When chalcopyrite ZnGeAs2 ((110) in-plane biaxial strain of +2.4%) is calculated with DFT-r2SCAN (remark: without LO-TO splitting), the highest zone-center phonon is 265 cm-1. When unstrained ZnGeAs2 (I-42d) is measured, the highest zone-centre phonon is 276 cm⁻¹ (room-temperature micro-Raman). When orthorhombic SrLaCu (space group Cmcm, no. 63) is calculated with DFT-PBEsol, the lowest optical phonon at the zone centre (negative if imaginary) is 43.89 cm⁻¹. We ran DFT (LDA) on tetragonal MnGa2Se4 (space group I-4, no. 82) (remark: without LO-TO splitting) and found that its highest zone-center phonon is 255 cm-1. Experimentally, it has a highest zone-centre phonon of 255.3 cm⁻¹ (single crystal, 295 K, polarised Raman). We ran DFT-HSE06 on Zr3NiCu2Al3 (space group P-62m) and found that its calculated band gap is 0.00 eV. When monoclinic ZrSe3 (space group P2_1/m, no. 11) is calculated with GFN1-xTB (tight binding) (remark: without LO-TO splitting), the highest zone-center phonon is 247 cm-1. In experiments on it, the highest zone-centre phonon is 302 cm⁻¹ (monoclinic quasi-1D ZrSe3, 300 K, Raman scattering). We ran r2SCAN+D3(BJ) on monoclinic BiRhI6 (space group C2, no. 5) and found that its formation energy is -0.67 eV/atom. When AcHgO6I (space group P312) (+1% biaxial strain in the (10-10) plane) is calculated with DFT-r2SCAN, the volume is 15.8 Å³/atom. When RbLiTa2O6 (space group Pmm2) (on the lattice of KLiTa2O6) is calculated with DFT-r2SCAN, the calculated smallest direct gap is 2.807 eV. We ran SevenNet-0 (machine-learned potential) on orthorhombic Nb2Ag (space group Fmmm, no. 69) (in the unit cell of Nb2Cu) and found that its lowest optical phonon at the zone centre (negative if imaginary) is 73.83 cm⁻¹. When tetragonal Hf4PtPd (space group P4/mmm, no. 123) (under uniaxial strain of +2.4% in the [001] direction) is calculated with DFT (LDA) (remark: doubtful), the energy relative to the unstrained cell is 3.000 meV/atom. We ran mBEEF on SmAs2O4Br (space group P4/mmm) and found that its calculated band gap is 0.00 eV. When tetragonal HgTe (space group P4_2/mnm, no. 136) ((001) in-plane biaxial strain of +1.5%) is calculated with SevenNet-0 (machine-learned potential), the energy relative to the unstrained cell is 1.713 meV/atom and the mean in-plane stress, positive in tension is 0.471 GPa. We ran DFT-r2SCAN on cubic CdRh2In (space group Fm-3m, no. 225) and found that its density of states within about 0.4 eV of the Fermi level is 0.365 states/eV per atom and its highest zone-centre vibration of the computed cell is 188.9 cm⁻¹. When rhombohedral InB4N2As3 (space group R3m, no. 160) is calculated with SevenNet-0 (machine-learned potential), the formation energy is 0.15 eV/atom. When trigonal ordered MoS0.5Te1.5 (space group P-3m1, no. 164) ((0001) in-plane biaxial strain of -3%) is calculated with rVV10, the lowest optical phonon at the zone centre (negative if imaginary) is 15.11 cm⁻¹. We ran DFT (LDA) on tetragonal YNi2GeSb (space group I4mm, no. 107) and found that its calculated band gap is 0.00 eV.